Calculated properties

According to r²SCAN+D3(BJ)-ATM, HfO6SnSr2 (Fm-3m) (on the lattice of Sr2HfGeO6) (remark: without LO-TO splitting) has a highest zone-center phonon frequency of 1004 cm⁻¹. At the DFT (r2SCAN) level, KO6ScSn2 (Amm2) (at 16 GPa) shows a lattice constant a of 7.856 Å, a lattice constant b of 5.479 Å, a lattice constant c of 5.631 Å, a density of 5.721 g/cm³, a mean distance to the nearest neighbour of 2.048 Å and a shortest distance from Sc to its first shell of neighbours of 2.046 Å. According to DFT (PBE), Ru2PtCuAl2 (P4mm) (remark: not the ground state) has a density of states within about 0.2 eV of the Fermi level of 0.589 states/eV per atom, a spin polarisation near the Fermi level of -1.88 % and a largest spin moment on one atom of 1.204 μB. At the DFT (PBE) level, a 2D slab of Nb5S8 (+3.2% biaxial strain in its plane) shows a mean distance to the nearest neighbour of 2.498 Å, a height between the outermost atoms of 9.404 Å, a shortest distance from Nb to its first shell of neighbours of 2.475 Å and a longest distance from Nb to its first shell of neighbours of 2.557 Å. At the DFT (PBE) level, AlBiZn6 (R-3m) shows a density of 7.022 g/cm³, a mean distance to the nearest neighbour of 2.679 Å, a lattice constant a of 4.324 Å and a mean distance from the Al site to its 14 nearest neighbours of 2.883 Å. At the DFT (PBE) level, AuPd (R-3m) (+0.8% biaxial strain in the (0001) plane) shows a density of states within about 0.2 eV of the Fermi level of 0.661 states/eV per atom, a mean Fermi velocity of 4.915 10⁵ m/s, an energy relative to the unstrained cell of 1.459 meV/atom and a mean in-plane stress, positive in tension of 1.685 GPa. At the DFT (PBEsol) level, KCNS (Pbcm) shows a volume of 20 Å³ per atom. In the lab, KCNS (Pbcm) shows a volume of 20.93 Å³/atom (diffraction). According to WC, KNbO3 (Pm-3m) (on the lattice of RbNbO3) has a calculated band gap of 1.5 eV. At the SCAN level, Se4SnZr (P2/m) (on the lattice of TiSnSe4) shows a density of states within about 0.2 eV of the Fermi level of 0.206 states/eV per atom. At the DFT (PBE) level, ordered Mg0.25Zn0.75O (P3m1) (remark: doubtful) shows a static dielectric constant of 9. At the PBEsol+D3 level, FO2RbS (P2_1/m) (+2% biaxial strain in the (001) plane, other dimensions held) (remark: doubtful) shows a mean electron effective mass of 2.03 electron masses. At the SevenNet-0 (machine-learned potential) level, HfNbO6Sr2 (P4/mmm) (remark: without LO-TO splitting) shows a highest zone-center phonon frequency of 679 cm⁻¹. At the SevenNet-0 (machine-learned potential) level, CsF6Pb2Tl (R3) (-1% biaxial strain in the (0001) plane) shows a volume of 22 Å³ per atom. At the PET-OMat-S (machine-learned potential) level, CrN2Ti (P-3m1) shows a lowest optical phonon at the zone centre (negative if imaginary) of 97.08 cm⁻¹. According to DFT (PBE), AlNbO4 (P-4m2) (at 20 GPa) has a calculated band gap of 2.4 eV. At the DFT (r2SCAN) level, ordered Na0.5Li1.5VF6 (P1) shows a net magnetic moment of 0.1 μB per atom.